DFT results

Crystal & Symmetry & System & Theory & Remark & Calculated band gap [eV] & experiment \\
\hline
CaMgTl2Cl6 & R-3 & - & HSE & - & 5.3 & - \\
La3In2Ge & P-3m1 & - & LDA & - & 0.0 & - \\
Y2ScAlN4 & Pmmm & - & HSE & - & 1.4 & - \\
ScYAlN3 & P-3m1 & on the lattice of ScInAlN3 & LDA (VWN) & - & 0.0 & - \\
ordered Cd0.75Zn0.25S & Amm2 & - & HISS & - & 2.7 & - \\
ordered K1.5Na0.5O & P-4m2 & - & HSE & - & 3.0 & - \\
stannite-type Cu2ZnSnSe4 & - & -2.4% uniaxial strain along [110], other dimensions held & GGA-PBEsol & - & 0.0 & unstrained Cu2ZnSnSe4 (I-4): band gap = 1.0 eV \\
TiRh7 & Fm-3m & +3% biaxial strain in the (001) plane, other dimensions held & r2SCAN+SOC & - & 0.0 & - \\
ordered In0.5Ga0.5P & P3m1 & - & EV93 & - & 1.1 & In0.5Ga0.5P (alloy, F-43m): band gap = 1.85 eV (direct) \\
TaRh & P2/m & - & HSE & - & 0.0 & TaRh (phase not stated): band gap = 0 eV (a metal, no gap) \\
chalcopyrite BeSiN2 & I-42d & +1% biaxial strain in the (110) plane & r2SCANh & - & 4.9 & - \\
CoS & P4/nmm & - & HSE06+D3(BJ) & doubtful: it relaxed to a cell whose proportions differ from the given one's by over 8% & 0.0 & - \\